Calculated properties

With GGA-PBEsol, we obtain for MnS2 (001) (space group Pa-3, cubic) (5.4 Å thin film) a specific surface energy of 0.99 J/m².

With HSE06@PBE, we obtain for AlGaN2 (110) (space group P4/mmm, tetragonal) (10.4 Å thin film) a computed minimum direct band gap of 2.559 eV.

With GGA-PBEsol, we obtain for a neutral O vacancy (site 1 of 4) in Sr2Zr7O16 (space group R-3) (25-atom cell) a mean outward relaxation of the nearest neighbours around the defect of 0.045 Å and a maximum host-atom displacement of 0.096 Å.

With BLYP+D3(BJ), we obtain for Ga at the Si position (site 1 of 3) in Si3GeO8 (space group P1, triclinic) (site fraction 1/6) (remark: doubtful: it includes the strain energy of another functional's geometry) a substitution energy of 5.13 eV.

In the lab, Si (Fd-3m) shows a volume of 20.02 Å³/atom (300 K, diffraction). With MACE-MPA-0 (machine-learned potential), we obtain for diamond cubic Si (space group Fd-3m, cubic) a volume of 20.4 Å³/atom.

Calculations on delta′-NbN with GGA-PBE yield a density of states N(E) averaged over approximately E_F ± 0.2 eV of 0.191 states/eV per atom and an avg. Fermi velocity v_F of 5.014 10⁵ m/s.

Calculations on the neutral In vacancy in CuPt-ordered GaInAs2 (space group R3m, rhombohedral) (28-atom cell, chemical potentials of the pure elements) with WC (remark: doubtful: it includes the strain energy of another functional's geometry) yield a formation enthalpy of 2.98 eV.

Calculations on TiHfO4 (010) (space group Pc, monoclinic) (9.9 Å thin film) with r²SCAN (remark: doubtful: it includes the strain energy of another functional's geometry) yield a specific surface energy of 1.62 J/m².